Mg2CaZnO4 (space group #25) by DFT (r2SCAN) -> V/N 10.6 Å³/atom
orthorhombic InVO4, Ga substituting for vanadium (Ga_{V}), 1 in 6 by DFT (r2SCAN) -> energy of substitution 6.74 eV
PdPtCu2O4 (space group #10) by DFT-PBEsol -> V/N 11.0 Å³/atom
Ag2V4O11 (space group #2), Ta substituting for vanadium (Ta_{V}) (site 2 of 2), 1 in 8 by hybrid DFT (HSE06) (remark: doubtful: the cells may differ in a second way, such as a distortion that only some of them made, so their differences needn't come from the stated change) -> calculated largest spacing between adjacent energy levels near the Fermi level 2.755 eV, calculated energy gap between occupied and unoccupied states 2.755 eV [measured: Ag2V4O11 (C2/m): band gap = 2.1 eV (nanostructure, UV-vis absorption)]
hexagonal ZrP (space group #194), Hf substituting for Zr (Hf_{Zr}), 1 in 16 by SCAN (remark: doubtful: it includes the strain energy of another functional's geometry) -> energy of substitution 0.31 eV
SrLa3Ti4O12 (space group Pmm2), N substituting for O (site 2 of 6), 1 in 24 by PBEsol+DMFT -> maximum long-time d-shell magnetic moment in the paramagnetic phase 0.414 Bohr magnetons, maximum instantaneous local moment of a d shell 1.345 Bohr magnetons
ZrIrPt2 (space group #123) by hybrid DFT (HSE06) -> average DOS within approximately ±0.4 eV of the Fermi level 0.440 states/eV per atom
SnGeS2Se2 (space group #11), 2D form, 4 layers by EV93 -> directional harmonic mean hole mass ⟨1/m_h*⟩⁻¹ 0.679 m0
Pt3CuAl6 (space group P3m1), neutral B interstitial, 40-atom cell, from the pure elements by DFT (LDA) (remark: doubtful: it includes the strain energy of another functional's geometry) -> formation energy 2.35 eV
Hf3Zr3S2Se10 (space group #8) by PET-OMAD-S+D3(BJ) (machine-learned potential) -> E_f -1.38 eV/atom
ordered In0.4Al0.6Sb (010) (space group #44), 11.1 Å film by DFT-PBEsol -> CBM depth below vacuum 4.20 eV
Ba2SiO2S2 (010) (space group #11), 15.1 Å film by hybrid DFT (HSE06) -> specific surface energy 0.45 J/m2
MgZrNb2O8 (space group #3), Lu substituting for Zr (Lu_{Zr}), 1 in 4 by Hartree-Fock (remark: doubtful: the cell isn't fully relaxed) -> net magnetic moment of the simulation cell (spin only) 1 Bohr magnetons, highest spin moment of any atom 0.580 Bohr magnetons
Cr2TeO6 (001) (space group #136), 18.3 Å film by HSE03 (remark: doubtful: the cell's symmetry or starting geometry may have kept it from a lower structure) -> magnetic moment 0.56 Bohr magnetons per atom
Hf3S2SeTe3 (space group #146) by mBEEF (remark: doubtful: it includes the strain energy of another functional's geometry) -> E_f -1.23 eV/atom
Y3ZnAl2 (space group P-3m1), (10-10) surface, 4.4 Å film by LDA (VWN) -> calculated E_g 0.00 eV
Al7As5Sb2 (space group #119) by hybrid DFT (HSE06) -> calculated largest spacing between adjacent energy levels near the Fermi level 1.643 eV, calculated energy gap between occupied and unoccupied states 1.643 eV
Ta3Mo5C4N4 (space group #8), B substituting for C (B_{C}) (site 3 of 3), 1 in 8 by DFT (r2SCAN) -> unit-cell edge length a 10.10 Å, b 5.878 Å, c-axis length 5.734 Å, average distance from the dopant site to its 6 nearest neighbors 2.230 Å, atomic volume change ΔΩ/Ω_0 0.616 %
Ti3Rh (space group #63), Ta substituting for Ti (Ta_{Ti}) (site 1 of 2), 1 in 24 by DFT-PBEsol -> average DOS within approximately ±0.4 eV of the Fermi level 1.027 states/eV per atom
RbGdO2 (11-20) (space group #166), 5.3 Å film by CHGNet 0.3.0 (machine-learned potential) -> specific surface energy 0.72 J/m2
Lu5Ga3O (space group #69), neutral vacancy on the Lu sublattice (V_{Lu}) (4-fold site), 36-atom cell by DFT (r2SCAN) -> mean outward displacement of first-shell atoms from the defect site 0.050 Å, largest host-atom relaxation distance 0.172 Å
CdZnO2 (space group I-42d), neutral Zn vacancy, 32-atom cell, from the pure elements by SevenNet-0 (machine-learned potential) -> formation energy 5.38 eV
MgRhGa (space group P31m), Cd substituting for Mg, 1 in 9 by vdW-DF -> average DOS within approximately ±0.4 eV of the Fermi level 0.379 states/eV per atom
MgAgBi (space group #129), Se substituting for Bi (Se_{Bi}), 1 in 8 by DFT (LDA) (remark: doubtful: it includes the strain energy of another functional's geometry) -> energy of substitution -0.45 eV